crystal & space group & case & functional & remark & highest zone-center phonon [cm-1] & observed \\
\hline
CoMnV2As2 & R3m, no. 160 & - & MACE-MPA-0 (machine-learned potential) & without LO-TO splitting & 261 & - \\
CoCu2 & I4/mmm & - & MACE-MPA-0 (machine-learned potential) & without LO-TO splitting & 207 & - \\
Ru3MoZr2Si3 & Amm2, no. 38 & - & PET-OMat-S (machine-learned potential) & without LO-TO splitting & 413 & - \\
tetragonal CsO2 & I4/mmm & at 6 GPa & r2SCAN meta-GGA & without LO-TO splitting & 1214 & CsO2 (I4/mmm) at ambient pressure: highest zone-centre phonon = 1136 cm⁻¹ (single crystal, Raman) \\